We ran r²SCANh on NaLiAl2S4 (space group Pc) and found that its computed VBM–CBM gap is 5.08 eV. When trigonal ZnAl₃ZrN₅ (space group P3m1) is calculated with r2SCAN, the computed VBM–CBM gap is 0.64 eV. When CsPbAs (space group P3m1) is calculated with HSE06, the computed VBM–CBM gap is 0.75 eV. We ran HSE06 on cubic Li₃HgN (space group Pm3̄m) and found that its computed VBM–CBM gap is 0.00 eV. We ran r²SCAN+rVV10 on cubic Cs₂CdPdCl₆ (space group Fm3̄m) and found that its computed VBM–CBM gap is 0.25 eV. We ran HSE06 on tetragonal Sc(SO₄)Br (space group P4/nmm) and found that its computed VBM–CBM gap is 5.24 eV. When triclinic CaF₂·5H₂O (space group P1) is calculated with r²SCAN+D3, the computed VBM–CBM gap is 6.31 eV. When orthorhombic Pb₂ZnF₆ (space group Imm2) is calculated with HSE06, the computed VBM–CBM gap is 5.97 eV. We ran r2SCAN on rhombohedral tribarium dinitride (Ba₃N₂) (space group R3̄c) and found that its computed VBM–CBM gap is 0.37 eV. We ran r²SCAN+rVV10 on rhombohedral CsTcCl₆ (space group R3̄) and found that its computed VBM–CBM gap is 0.00 eV. We ran r2SCAN on Cs3TaTe4 (space group R3c) and found that its computed VBM–CBM gap is 1.87 eV. When tetragonal Lu₂Sc₃Pd₅Bi₅ (space group I4̄m2) is calculated with r²SCAN+rVV10, the computed VBM–CBM gap is 0.15 eV. When rhombohedral Ca₂AsI (space group R3̄m) is calculated with DD-RSH-CAM with spin-orbit coupling, the computed VBM–CBM gap is 2.54 eV. When rhombohedral Ac₂ZnZrO₆ (space group R3̄) is calculated with HSE06, the computed VBM–CBM gap is 5.84 eV. We ran r2SCAN on monoclinic Hg₂P₂Se₆ (space group C2/c) and found that its computed VBM–CBM gap is 1.53 eV. When K2Al2O3F2 (space group C2/m) is calculated with HSE06, the computed VBM–CBM gap is 5.83 eV. We ran HSE06 on orthorhombic Ag₂HgP₂ (space group Cmcm) and found that its computed VBM–CBM gap is 0.55 eV. When tetragonal Li₂CuAuO₄ (space group P4₂/mnm) is calculated with r2SCAN, the computed VBM–CBM gap is 0.74 eV. We ran PBE on rhombohedral Be₂(BO₃)Br (space group R32) and found that its computed VBM–CBM gap is 4.88 eV. When monoclinic ordered Ba₀.₅Ca₀.₅I₂ (space group C2/m) is calculated with HSE06, the computed VBM–CBM gap is 4.31 eV. When Ca4LaO(BO3)3 (space group Cm) is calculated with HSE06, the computed VBM–CBM gap is 6.06 eV. We ran r2SCAN on Eu2Pt2Cd (space group Immm) and found that its computed VBM–CBM gap is 0.00 eV. We ran HSE06 on orthorhombic ruthenium tribromide (RuBr₃) (space group Pmmn) and found that its computed VBM–CBM gap is 1.10 eV. When Cs2Al2SiAs4 (space group P42/mcm) is calculated with r²SCAN+rVV10, the computed VBM–CBM gap is 0.99 eV. We ran r2SCAN on Co2GaAl4 (space group C2/m) and found that its computed VBM–CBM gap is 0.00 eV. We ran PBE on rhombohedral La₂Au₇Sb₃ (space group R32) and found that its computed VBM–CBM gap is 0.00 eV. We ran HSE06 on tetragonal lutetium oxide iodide (LuOI) (space group P4/nmm) and found that its computed VBM–CBM gap is 4.20 eV. We ran HSE06 on monoclinic LiMn₂Zn₂P₃ (space group Cm) and found that its computed VBM–CBM gap is 1.50 eV. When monoclinic ordered CsTe₀.₅S₁.₅ (space group Cc) is calculated with HSE06 with spin-orbit coupling, the computed VBM–CBM gap is 3.31 eV. We ran PBE on C14 HfOs₂ and found that its computed VBM–CBM gap is 0.00 eV. As measured, HfOs2 (P63/mmc) has a band gap of 0 eV (a metal, no gap). We ran HSEsol on tetragonal NaMgSb (space group P4/nmm) and found that its computed VBM–CBM gap is 1.57 eV. When triclinic Sc₂Hf₅O₁₃ (space group P1) is calculated with HSE06, the computed VBM–CBM gap is 6.13 eV.